First-principles data

MACE-MPA-0 (machine-learned potential) gives Al2La3O9Ru in P4/mmm a shear modulus (Hill average) of 83.96 GPa, a Young's modulus (Hill average) of 221.5 GPa, an elastic constant C11 of 335.2 GPa, an elastic constant C12 of 152.2 GPa, an elastic constant C13 of 135.2 GPa and an elastic constant C33 of 323.8 GPa.

DFT-PBE predicts that O3SrTi in R3m has a shear modulus (Hill average) of 57.26 GPa, a Young's modulus (Hill average) of 149.7 GPa, an elastic constant C11 of 267.6 GPa, an elastic constant C12 of 87.03 GPa and an elastic constant C13 of 57.02 GPa. Experimentally, O3SrTi (Pm-3m) has a shear modulus of 115 GPa and a Young's modulus of 267 GPa.

MACE-MPA-0 (machine-learned potential) predicts that Hf2O6PbSr in P4/mmm has a shear modulus (Hill average) of 90.25 GPa, a Young's modulus (Hill average) of 229.7 GPa, an elastic constant C11 of 324.8 GPa, an elastic constant C12 of 92.88 GPa, an elastic constant C13 of 89.63 GPa and an elastic constant C33 of 320.0 GPa.

SevenNet-l3i5 (machine-learned potential) gives PbGe in P63mc (on the lattice of SnGe) a shear modulus (Hill average) of 5.20 GPa, a Young's modulus (Hill average) of 15.34 GPa, an elastic constant C11 of 102.5 GPa, an elastic constant C12 of 92.82 GPa, an elastic constant C13 of 97.32 GPa and an elastic constant C33 of 111.9 GPa.

PET-OMAD-S (machine-learned potential) predicts that Ge9Pb in Cm has a shear modulus (Hill average) of 30.90 GPa, a Young's modulus (Hill average) of 78.44 GPa, a Poisson's ratio (Hill average) of 0.269, a longitudinal speed of sound in a polycrystal of 4.085 km/s, a transverse speed of sound in a polycrystal of 2.296 km/s and an elastic Debye temperature of 262.3 K.

MACE-MPA-0 (machine-learned potential) predicts that IrNiSi in Amm2 has a shear modulus (Hill average) of 50.06 GPa and a Young's modulus (Hill average) of 139.2 GPa.

MACE-MPA-0 (machine-learned potential) predicts that ordered PtGe0.5Si0.5 in P21/m has a shear modulus (Hill average) of 56.28 GPa and a Young's modulus (Hill average) of 152.2 GPa.

GFN1-xTB (tight binding) predicts that InN has a shear modulus (Hill average) of 28.56 GPa, a Young's modulus (Hill average) of 76.24 GPa, an elastic constant C11 of 118.7 GPa, an elastic constant C12 of 56.95 GPa, an elastic constant C13 of 52.31 GPa and an elastic constant C33 of 130.8 GPa. In the lab, InN (P63mc) shows a C12 of 104 GPa (298 K). In the lab, InN (P63mc) shows a C11 of 225 GPa (film, grazing-incidence inelastic x-ray scattering), a C13 of 108 GPa (film, grazing-incidence inelastic x-ray scattering) and a C33 of 265 GPa (film, grazing-incidence inelastic x-ray scattering).

Stillinger-Weber (force field) predicts that wurtzite CdTe in P63mc has a shear modulus (Hill average) of 19.95 GPa, a Young's modulus (Hill average) of 51.78 GPa, an elastic constant C11 of 70.62 GPa, an elastic constant C12 of 30.38 GPa, an elastic constant C13 of 26.97 GPa and an elastic constant C33 of 74.13 GPa. Experiment gives CdTe (F-43m) a shear modulus of 14.2 GPa and a Young's modulus of 38.1 GPa (literature aggregate value).

DFT-PBE gives C11b Al2Fe a shear modulus (Hill average) of 112.1 GPa, a Young's modulus (Hill average) of 268.2 GPa, an elastic constant C11 of 261.1 GPa, an elastic constant C12 of 86.86 GPa, an elastic constant C13 of 105.2 GPa and an elastic constant C33 of 212.9 GPa.

DFT-PBEsol predicts that CaMoO6Sr2 in Fm-3m has a shear modulus (Hill average) of 38.08 GPa, a Young's modulus (Hill average) of 103.8 GPa, an elastic constant C11 of 264.1 GPa, an elastic constant C12 of 57.77 GPa and an elastic constant C44 of 16.57 GPa.

MACE-MPA-0 (machine-learned potential) predicts that Ba2O6PbSn in P4/mmm has a shear modulus (Hill average) of 65.27 GPa, a Young's modulus (Hill average) of 164.3 GPa, a Poisson's ratio (Hill average) of 0.258, a longitudinal speed of sound in a polycrystal of 5.196 km/s, a transverse speed of sound in a polycrystal of 2.966 km/s and an elastic Debye temperature of 392.8 K.

DFT-PBE predicts that ordered CuIn0.5Ga0.5O2 in P-3m1 has a shear modulus (Hill average) of 41.57 GPa, a Young's modulus (Hill average) of 112.7 GPa, an elastic constant C11 of 171.4 GPa, an elastic constant C12 of 78.04 GPa and an elastic constant C13 of 94.73 GPa.

PET-OMAD-S (machine-learned potential) gives VHfCN in R3m a shear modulus (Hill average) of 167.3 GPa, a Young's modulus (Hill average) of 415.2 GPa, an elastic constant C11 of 485.6 GPa, an elastic constant C12 of 156.8 GPa, an elastic constant C13 of 163.7 GPa and an elastic constant C33 of 466.2 GPa.

CHGNet 0.3.0 (machine-learned potential) gives TaW2 in Fmmm a shear modulus (Hill average) of 44.26 GPa, a Young's modulus (Hill average) of 126.2 GPa, a Poisson's ratio (Hill average) of 0.425, a longitudinal speed of sound in a polycrystal of 4.337 km/s, a transverse speed of sound in a polycrystal of 1.564 km/s and an elastic Debye temperature of 206.6 K.

MACE-MPA-0 (machine-learned potential) gives O8ScSi2Ta in I-4 a shear modulus (Hill average) of 93.48 GPa, a Young's modulus (Hill average) of 244.6 GPa, an elastic constant C11 of 424.7 GPa, an elastic constant C12 of 171.5 GPa, an elastic constant C13 of 128.8 GPa and an elastic constant C33 of 268.9 GPa.

rigid-ion Morse (force field) predicts that ordered Sn0.25Si0.75O2 in C2 has a shear modulus (Hill average) of 21.62 GPa and a Young's modulus (Hill average) of 37.57 GPa.

PET-MAD-S 1.6 (machine-learned potential) predicts that PbSiSn2 in P-4m2 has a shear modulus (Hill average) of 19.59 GPa, a Young's modulus (Hill average) of 51.23 GPa, an elastic constant C11 of 75.08 GPa, an elastic constant C12 of 26.26 GPa, an elastic constant C13 of 34.69 GPa and an elastic constant C33 of 58.98 GPa.

PET-OMat-S (machine-learned potential) predicts that Al2CoRu in P4/mmm has a shear modulus (Hill average) of 102.1 GPa, a Young's modulus (Hill average) of 257.6 GPa, an elastic constant C11 of 275.9 GPa, an elastic constant C12 of 118.3 GPa, an elastic constant C13 of 133.9 GPa and an elastic constant C33 of 303.9 GPa.

SevenNet-l3i5 (machine-learned potential) gives Ga2O6Zn3 in R3m a shear modulus (Hill average) of 44.71 GPa, a Young's modulus (Hill average) of 122.4 GPa, an elastic constant C11 of 217.7 GPa, an elastic constant C12 of 146.7 GPa, an elastic constant C13 of 101.8 GPa and an elastic constant C33 of 262.1 GPa.

PET-MAD-S 1.6 (machine-learned potential) gives TaWCN in R3m a shear modulus (Hill average) of 91.86 GPa, a Young's modulus (Hill average) of 249.0 GPa, an elastic constant C11 of 416.8 GPa, an elastic constant C12 of 226.3 GPa, an elastic constant C13 of 217.3 GPa and an elastic constant C33 of 422.3 GPa.

r2SCAN+D4 predicts that CdMg3Se6Zn2 in P31m has a shear modulus (Hill average) of 19.51 GPa, a Young's modulus (Hill average) of 52.42 GPa, an elastic constant C11 of 84.05 GPa, an elastic constant C12 of 45.71 GPa and an elastic constant C13 of 37.35 GPa.

SevenNet-0 (machine-learned potential) predicts that La2O6PbSn in R-3 has a shear modulus (Hill average) of 35.49 GPa, a Young's modulus (Hill average) of 92.88 GPa, an elastic constant C11 of 175.4 GPa, an elastic constant C12 of 94.75 GPa, an elastic constant C13 of 37.47 GPa and an elastic constant C33 of 96.98 GPa.

DFT-PBEsol predicts that B1 NSc has a shear modulus (Hill average) of 165.9 GPa, a Young's modulus (Hill average) of 395.3 GPa, an elastic constant C11 of 427.3 GPa, an elastic constant C12 of 106.5 GPa, an elastic constant C44 of 169.6 GPa and a Poisson's ratio (Hill average) of 0.191.

PET-OMAD-S (machine-learned potential) predicts that Nb3Al5 in Pmmm has a shear modulus (Hill average) of 80.03 GPa, a Young's modulus (Hill average) of 198.9 GPa, a Poisson's ratio (Hill average) of 0.243, a longitudinal speed of sound in a polycrystal of 6.637 km/s, a transverse speed of sound in a polycrystal of 3.869 km/s and an elastic Debye temperature of 506.4 K.

SevenNet-0 (machine-learned potential) gives ordered AlSe0.5S0.5 in Pmn21 a shear modulus (Hill average) of 11.24 GPa, a Young's modulus (Hill average) of 28.03 GPa, a Poisson's ratio (Hill average) of 0.247, a longitudinal speed of sound in a polycrystal of 3.496 km/s, a transverse speed of sound in a polycrystal of 2.027 km/s and an elastic Debye temperature of 228.9 K.

DFT (LDA) gives ordered SnS0.5Se0.5 in P4/mmm a shear modulus (Hill average) of 31.47 GPa, a Young's modulus (Hill average) of 80.78 GPa, an elastic constant C11 of 103.6 GPa, an elastic constant C12 of 69.28 GPa, an elastic constant C13 of 13.51 GPa and an elastic constant C33 of 159.3 GPa.

GFN1-xTB (tight binding) gives Al3AsP2 in P3m1 a shear modulus (Hill average) of 34.44 GPa, a Young's modulus (Hill average) of 88.65 GPa, an elastic constant C11 of 123.4 GPa, an elastic constant C12 of 46.51 GPa, an elastic constant C13 of 38.38 GPa and an elastic constant C33 of 131.3 GPa.

DFT-r2SCAN predicts that O3Sc2 in R-3c has a shear modulus (Hill average) of 89.37 GPa, a Young's modulus (Hill average) of 231.7 GPa, an elastic constant C11 of 333.9 GPa, an elastic constant C12 of 159.7 GPa and an elastic constant C13 of 118.9 GPa. When O3Sc2 (Ia-3) is measured, the shear modulus is 90.5 GPa (on a polycrystal) and the Young's modulus is 229 GPa (powder, sonic resonance).

PET-OMAD-S (machine-learned potential) gives ordered PtGe0.375Si0.625 in Pm a shear modulus (Hill average) of 58.89 GPa, a Young's modulus (Hill average) of 158.9 GPa, a Poisson's ratio (Hill average) of 0.349, a longitudinal speed of sound in a polycrystal of 4.428 km/s, a transverse speed of sound in a polycrystal of 2.131 km/s and an elastic Debye temperature of 286.9 K.

MACE-MPA-0 (machine-learned potential) predicts that ordered Mg0.4Zn0.6O in Cm has a shear modulus (Hill average) of 44.66 GPa and a Young's modulus (Hill average) of 119.7 GPa.

MACE-MPA-0 (machine-learned potential) gives Co3Ni3PtW in P-4m2 a shear modulus (Hill average) of 111.7 GPa, a Young's modulus (Hill average) of 286.1 GPa, an elastic constant C11 of 321.7 GPa, an elastic constant C12 of 171.6 GPa, an elastic constant C13 of 163.6 GPa and an elastic constant C33 of 317.7 GPa.